When Bi2Se3 (R-3m) is measured, the volume is 28.38 Å³/atom (diffraction). HSE06+D3 gives Bi2Se3 (bismuth selenide) in No. 166 a V/N of 27.3 Å^3/atom.
r2SCAN predicts that Mg3In2Si3O12 in P21/c has a V/N of 11.5 Å^3/atom.
r2SCAN+rVV10 predicts that Bi3Mo4As3Te8 in No. 143 has a V/N of 29.4 Å^3/atom.
HSE06 predicts that BiGe7O15F in No. 1 (no spin) has a V/N of 17.4 Å^3/atom.
HSEsol gives Mg24In2Te13Se13 in No. 146 a V/N of 29.6 Å^3/atom.
r2SCAN predicts that MnMoN2 in Pbcm has a V/N of 10.0 Å^3/atom.
When SrNiO2 (Cmcm) is measured, the volume is 14.34 Å³/atom (diffraction). HSEsol predicts that SrNiO2 in No. 148 has a V/N of 15.3 Å^3/atom.
rev-vdW-DF2 gives SnSb2 in No. 166 a V/N of 30.0 Å^3/atom.
r2SCAN predicts that NbPt6V3Te3Se9S8 in No. 143 has a V/N of 23.1 Å^3/atom.
HSE06 predicts that In3AlS6 in No. 141 has a V/N of 22.5 Å^3/atom.
r2SCAN gives Co2IrP3I5F9 in No. 5 a V/N of 26.2 Å^3/atom.
r2SCAN+rVV10 gives CsPd2AlGe in No. 129 a V/N of 22.6 Å^3/atom.
r2SCAN gives Sc4N3H3 in P-3m1 a V/N of 10.4 Å^3/atom.
HSE06 predicts that Rb4(SO4)Te in No. 26 has a V/N of 26.2 Å^3/atom.
r2SCAN gives Ti2Ta5Ge2C6 in No. 164 a V/N of 12.1 Å^3/atom.
HSE06 predicts that Pb3TiO6 in No. 146 has a V/N of 19.1 Å^3/atom.
r2SCAN+rVV10 gives Pt3Te in No. 139 a V/N of 19.2 Å^3/atom.
HSE06 gives RbTaTeO6 in P-31c a V/N of 17.1 Å^3/atom.
HSE06+D3 gives LiCd2InS4 in No. 12 a V/N of 22.5 Å^3/atom.
r2SCAN predicts that CsCu5AuP2 in No. 156 has a V/N of 17.5 Å^3/atom.
r2SCAN+rVV10 gives CsLu2CuTeSe3 in Cmc21 a V/N of 27.2 Å^3/atom.
r2SCAN predicts that CuInZrS3 in No. 62 has a V/N of 22.0 Å^3/atom.
r2SCAN gives TmAl26B54 in No. 191 a V/N of 8.6 Å^3/atom.
r2SCAN+rVV10 predicts that NaScS2 in No. 166 has a V/N of 19.8 Å^3/atom.